Compound; Symmetry; System; Functional; Result; measured
K2ThSb2; P-3m1, No. 164; -; r²SCAN+rVV10; "min. optical phonon freq. (Γ point) 84 1/cm; top of the phonon spectrum at Γ with the LO–TO correction applied 163 1/cm; average polar-mode frequency ⟨ω⟩ 97 1/cm"; -
CuNiMn2O6; R3, No. 146; -; r²SCAN+U; "density ρ 5.70 g/cc; energy above the convex hull of competing phases 15 meV/atom"; -
Li3Ir2; R-3m; -; r2SCAN meta-GGA; r2SCAN resistivity of a square wire of width 8 nm at 300 K 10.9 μΩ·cm; -
TiPd3; I4/mmm; -; r2SCAN meta-GGA; resistivity ρ at 300 K 14.3 μΩ·cm; -
NaPd3H4; P-43m, No. 215; -; r2SCAN meta-GGA; total magnetic moment per atom 0.00 μB per atom; -
AgBiSBr2; Cmcm, No. 63; -; optB86b-vdW; total magnetic moment per atom 0.00 μB per atom; -
GdFeH6; R-3m, No. 166; -; r2SCAN meta-GGA; "highest zone-centre vibrational wavenumber excluding the longitudinal-optical (LO) shift 1928 1/cm; lowest optical phonon frequency -68 1/cm"; -
Ca4Cu3H12; Im-3m, No. 229; -; DFT (PBEsol); E_form -0.40 eV per atom; -
YAu9; P4/m; no spin; r2SCAN meta-GGA; calculated bandgap 0.00 eV; -
Hf4C3Cl2; P-3m1; -; r²SCAN+rVV10; "energy width of the hyperbolic regime 0.33 eV; CIELAB chroma C*ab 14; lightness L* 59; a* (CIE 1976 L*a*b*) 0.00; b* value 14; smallest principal plasma frequency ħω_p 0.58 eV"; -
BaPd2Zn2; I4/mmm, No. 139; -; r2SCAN meta-GGA; E_form -0.53 eV per atom; -
ScTc; Pm-3m, No. 221; -; r2SCAN meta-GGA; "density ρ 6.92 g/cc; energy above the convex hull of competing phases 242 meV/atom; cohesion energy 5.16 eV per atom; density of states at the Fermi level 1.28 per eV per atom"; -
TcBe2; Fd-3m, No. 227; -; linear response in PBEsol; electron-phonon coupling constant λ 0.45; -
Cs2LiVS4; Fddd; -; r2SCAN meta-GGA; high-frequency dielectric constant ε∞ (r2SCAN) 3.68; -
PbTaS2; P63/mmc, No. 194; -; r²SCAN+rVV10; V/N 21.6 Å³ per atom; -
AgSnSb3Te3; R3m, No. 160; -; DFT-LDA; E_form -0.07 eV per atom; -
CaSiO2(OH)2; Fdd2; -; r²SCAN+rVV10; total magnetic moment per atom 0.00 μB per atom; -
Na2HgO2; I4/mmm, No. 139; -; r2SCAN meta-GGA; "dn_avg/dP 10.84 10⁻³ per GPa; maximum stress-optic constant C 11.96 per TPa; max. AOFM for longitudinal acoustic waves 14.09 10⁻¹⁵ s³/kg; Brillouin figure (n⁷p²/ρv)_max 256.3 10⁻⁹ m² s/kg"; -
Sr5(PO4)3Cl; P63/m, No. 176; -; r²SCAN+rVV10; E_form -3.23 eV per atom; -
Ra2ScPaO6; Fm-3m, No. 225; -; r²SCAN+rVV10; calculated smallest valence-to-conduction band separation at the same k-point 3.81 eV; -
Mn3B4; Immm, No. 71; -; r²SCAN, from the Fermi surface; average plasma frequency ωp 3.88 eV; -
CaMgZnP2; P3m1, No. 156; -; HSE06 hybrid DFT; "calculated smallest valence-to-conduction band separation at the same k-point 2.23 eV; density ρ 3.13 g/cc; energy above the convex hull of competing phases 0 meV/atom"; -
reidite-type HfSiO4; -; -; r2SCAN meta-GGA; E_form -3.38 eV per atom; HfSiO4 (hafnon (zircon structure), I41/amd): formation enthalpy = -2050.6 kJ/mol (298 K, drop solution calorimetry)
AlTaO4; Pbcn, No. 60; temperature: 300, grain: 10; Boltzmann equation in PBEsol; "isotropic average of κph at T = 300 K from the Peierls-Boltzmann equation at the PBEsol level 10.56 W m⁻¹ K⁻¹; PBEsol Boltzmann-transport lattice thermal conductivity κl along the lowest-κ direction at 300 K 6.65 W m⁻¹ K⁻¹; PBEsol-BTE phonon thermal conductivity anisotropy factor (maximum/minimum) at T = 300 K 1.95; average fractional linewidth Γ/ω at T = 300 K from the phonon BTE with PBEsol force constants 1.3 %; κC/(κP + κC) at T = 300 K (PBEsol phonon BTE) 6 %; PBEsol mean LTC in 10 nm grains at 300 K from Boltzmann transport theory 3.51 W m⁻¹ K⁻¹"; AlTaO4 (C2/m): thermal conductivity = 3.9 W/(m K) (polycrystal, 94.5% dense, 298 K, laser flash with DSC heat capacity)
Hf2Ta5In; P4/mmm, No. 123; -; r2SCAN meta-GGA; "density ρ 14.72 g/cc; cohesion energy 6.92 eV per atom; density of states at the Fermi level 1.04 per eV per atom"; -
SrMg2As2; P-3m1, No. 164; -; r2SCAN meta-GGA; "density ρ 3.80 g/cc; energy above the convex hull of competing phases -125 meV/atom; cohesion energy 3.35 eV per atom"; -
Sc5Tl3; P63/mcm, No. 193; -; DFT (PBEsol); calculated bandgap 0.00 eV; -
Cs2H(SH); I4/m, No. 87; -; HSE06 hybrid DFT; calculated smallest valence-to-conduction band separation at the same k-point 4.03 eV; -
Ca3Sc(BO3)3; Ama2, No. 40; -; r2SCAN meta-GGA; total magnetic moment per atom 0.00 μB per atom; -
LiAg2CoF6; I4/m, No. 87; without spin polarization; r²SCAN+U; calculated bandgap 2.40 eV; -
Ga2IBr; P-1; -; r²SCAN+D4, averaged at 300 K; average hole effective mass 0.22 m_0; -
Lu6(BO3)4(CO3)2(C2O4); P21/c, No. 14; gap: HSE06, wavelength: 420, thickness: 500; r²SCAN with independent particles and HSE06's gap, at long wavelengths; "zero-frequency IPA refractive index n(0) 1.70; independent-particle birefringence Δn in the long-wavelength limit 0.035"; -